DFT results

Q: What does the learned potential PET-MAD, at its own relaxed structure and not DFT's give for La2ZnO4 (I4/mmm)?
A: The MLIP-relaxed volume is 14.52 Å3/atom, the MLFF-predicted E_form after MLFF relaxation is -3.052 eV per atom and the MLIP energy above competing phases (MLIP-relaxed structures) is 57 meV atom⁻¹.

Task: estimate the the learned potential PET-MAD, at its own relaxed structure and not DFT's result for Ir3O4F2 (Cmmm).
Answer: MLIP-relaxed volume 12.85 Å3/atom, MLFF-predicted E_form after MLFF relaxation -0.987 eV per atom and MLIP energy above competing phases (MLIP-relaxed structures) 108 meV atom⁻¹

Q: What does the learned potential PET-MAD, at its own relaxed structure and not DFT's give for NbZn2 (Cmmm)?
A: The MLIP-relaxed volume is 15.29 Å3/atom, the MLFF-predicted E_form after MLFF relaxation is -0.183 eV per atom and the MLIP energy above competing phases (MLIP-relaxed structures) is 71 meV atom⁻¹.
In the lab, NbZn2 (P63/mmc) shows a volume of 15.02 Å³/atom (diffraction).

Q: What does the learned potential PET-MAD, at its own relaxed structure and not DFT's give for Sr2OS2 (F-43m)?
A: The MLIP-relaxed volume is 23.61 Å3/atom, the MLFF-predicted E_form after MLFF relaxation is -2.400 eV per atom and the MLIP energy above competing phases (MLIP-relaxed structures) is 68 meV atom⁻¹.